DFT results

| compound | symmetry | method | remark | result | experiment |
|---|---|---|---|---|---|
| alpha-Sr2VO4 | I4/mmm | r²SCAN+U | - | B0 131 GPa | bulk modulus 135 GPa (powder, Vinet fit) |
| SrLa2Re4O12 | Pmm2 | hybrid DFT (HSE06) | - | calculated electronic band gap 2.36 eV | - |
| Ag3InGeO5 | Amm2 | DFT (r2SCAN) | - | calculated minimum direct energy gap 0.60 eV | - |
| Si2CO2 | Pnma | r²SCAN+rVV10 | - | calculated minimum direct energy gap 5.00 eV | - |
| MgNiFeRuO6 | R3 | DFT (r2SCAN) | - | stabilisation energy of the lowest-energy order found (collinear or non-collinear) with respect to the candidate's own magnetic order 0.0 meV per magnetic atom; noncollinear stabilization energy with the crystal structure held fixed 0.0 meV per magnetic atom; energy lowering from the most stable collinear to a non-collinear spin structure 0.0 meV per magnetic atom; E(lowest coplanar or collinear) − E(noncoplanar) 0.0 meV per magnetic atom; EFM − E_min (minimum over collinear and non-collinear orders) 171 meV per magnetic atom; net magnetization after relaxing the spin orientations 0.69 T | - |
| HfFeZn2 | R3m | DFT (r2SCAN) | - | ρ 10.01 g/cm³; energy above the convex hull of competing phases 106 meV per atom; cohesion energy 3.62 eV/atom; electronic DOS g(EF) 0.44 per eV per atom | - |
| Si2B11P | Cm | DFT (r2SCAN) | - | G 172 GPa; Young's modulus 393 GPa | - |
| Lu2Fe3Ru | P63/mmc | DFT (r2SCAN) | - | enthalpy of formation -0.18 eV/atom | - |
| MnBe3 | R-3m | DFT (r2SCAN) | - | mean atomic volume 9.3 Å³ per atom | - |
| Ni2Al6O11 | P-1 | r²SCAN+U | - | net magnetization 0.00 μB per atom | - |
| Ni2Pd13 | P-1 | DFT (r2SCAN) | - | ρ 11.43 g/cm³; energy above the convex hull of competing phases 12 meV per atom; cohesion energy 4.17 eV/atom; electronic DOS g(EF) 1.05 per eV per atom | - |
| LiAgAt2 | P-42_1m | DFT (r2SCAN) | - | calculated minimum direct energy gap 1.62 eV; calculated fundamental gap including spin–orbit effects 1.00 eV | - |
| Li3Te2 | P6/mmm | DFT (r2SCAN) | - | mean atomic volume 23.1 Å³ per atom | - |
| MoCoSi | Cmcm | DFT (r2SCAN) | - | mean atomic volume 12.0 Å³ per atom | - |
| FeOBr | Pmmn | r²SCAN+U+rVV10 | - | G 27 GPa; Young's modulus 67 GPa | - |
| Th10Hf5TiO32 | P2 | DD-r²SCANH with spin-orbit coupling | - | calculated electronic band gap 5.92 eV | - |
| Zn3AlCrN4 | P2_1/c | r²SCAN+rVV10 | - | calculated minimum direct energy gap 2.03 eV | - |
| CsMnBr3 | P6_3/mmc | r²SCAN+U+rVV10 | - | net magnetization 0.00 μB per atom | - |
| Li3AlF6 | Pna2_1 | r²SCAN0 | - | enthalpy of formation -3.57 eV/atom | formation enthalpy -3383.6 kJ/mol (298 K) |
| Ni2Mn3O8 | C2/m | DFT (r2SCAN) | - | G 86 GPa; Young's modulus 218 GPa | - |
| GeSeS3 | P1 | r²SCAN+rVV10 | - | ρ 3.28 g/cm³; energy above the convex hull of competing phases 19 meV per atom; cohesion energy 3.42 eV/atom | - |
| CaCuZnMnSe4 | R3m | DFT (r2SCAN) | the magnetic order is undecided | maximum local moment m_max 4.10 Bohr magnetons; magnetic polarization J 0.00 T; absolute value of the spin polarization at EF 0.00 %; ferromagnetic stabilization energy relative to the lowest competing magnetic order 0.0 meV per magnetic atom | - |
| Sc4CS4 | P-1 | DFT (r2SCAN) | - | enthalpy of formation -1.94 eV/atom | - |
| Li6Ta3Cl13 | Fm-3m | DFT (r2SCAN) | - | ρ 3.37 g/cm³; energy above the convex hull of competing phases 82 meV per atom; cohesion energy 4.02 eV/atom | - |